DFT results

| Crystal | Space group | System | Method | Remark | Ionization potential [eV] | lab value |
|---|---|---|---|---|---|---|
| anosovite-type tritantalum pentanitride | - | (001) slab, 15.5 Å slab | PBE | - | 4.79 | Ta3N5 (orthorhombic, Cmcm): ionisation energy = 6.2 eV (nanostructure, UPS) |
| Sb2Se3 (diantimony triselenide) | - | two-dimensional structure | r2SCAN | - | 5.38 | - |
| PbF2 (plumbous fluoride) | - | (001) thin film, thickness ~8 Å, Sn replacing the outermost Pb atoms | PBEsol | - | 6.38 | - |
| rock-salt silver monobromide | No. 225 | (001) slab, 11.7 Å slab | PBE | - | 5.55 | AgBr (Fm-3m): ionisation energy = 6 eV (photoemission threshold) |
| CuInSeS | Cc | (010) surface, 8.0 Å film | PBEsol | - | 5.11 | - |
| GeSe2 (germanium(IV) selenide) | No. 43 | (010) slab, 21.6 Å slab | LDA | - | 5.82 | - |
| beta-TaNO | P21/c | (001) surface, 10.1 Å film | BLYP | - | 6.69 | - |
| Pb5Se3Te2 | No. 12 | (100) slab, 12.7 Å slab | PBEsol | - | 4.82 | - |
| TiSiO4 (titanium orthosilicate) | No. 65 | (010) slab, 12.6 Å slab | PBEsol | - | 7.69 | - |
| gallium aluminum arsenide GaAl4As5 | No. 82 | (100) slab, 4.5 Å slab | PBEsol | - | 4.66 | - |
| molybdenum tungsten sulfide MoW3S8 | - | two-dimensional structure | PBE | - | 5.79 | - |
| In4NP2As | No. 160 | (11-20) slab, 10.2 Å slab | PBE | - | 5.02 | - |
| rhombohedral moly disulfide | - | two-dimensional structure, N = 2 layers | r²SCAN+D3(BJ) | doubtful | 5.59 | MoS2 (2H monolayer, P63/mmc): ionisation energy = 6.02 eV (monolayer, UPS) |
| MgZnO2 | R-3m | (11-20) surface, 6.1 Å film | PBE | - | 4.92 | - |
| Hf2ZrS2Se4 | No. 8 | two-dimensional structure, N = 2 layers | HSE06 | - | 6.25 | - |
| Tl3Cl2I | P-6m2 | (11-20) surface, 9.2 Å film | PBE0@PBE | - | 6.25 | - |
| SbBN2 | R3m | (11-20) surface, 8.6 Å film | PBE+D3 | doubtful: the cells may differ in a second way, such as a distortion that only some of them made, so their differences needn't come from the stated change | 4.49 | - |
| gallium aluminum nitride GaAlN2 | No. 156 | (11-20) slab, 9.4 Å slab | LDA | - | 6.12 | - |
| GaS | R-3m | sheet, 1 layer | r²SCAN+D3(BJ) | - | 6.56 | GaS (P63/mmc): ionisation energy = 6.5 eV |
| AgPS3 | C2/m | (110) surface, 5.7 Å film | HSE06@PBE | - | 6.50 | - |
| zinc-blende boron nitride | - | (110) slab, 16.6 Å slab | PBE | - | 6.69 | - |
| Cu2WS2Se2 | No. 42 | two-dimensional structure, N = 2 layers | PBE+D3(BJ) | doubtful | 5.05 | - |
| indium aluminum nitride InAlN2 | No. 160 | (11-20) slab, 5.0 Å slab | PBEsol+D3 | - | 4.87 | - |
| CdCl2 (cadmium dichloride) | No. 115 | two-dimensional structure, N = 2 layers | PBE+D3(BJ) | - | 7.87 | - |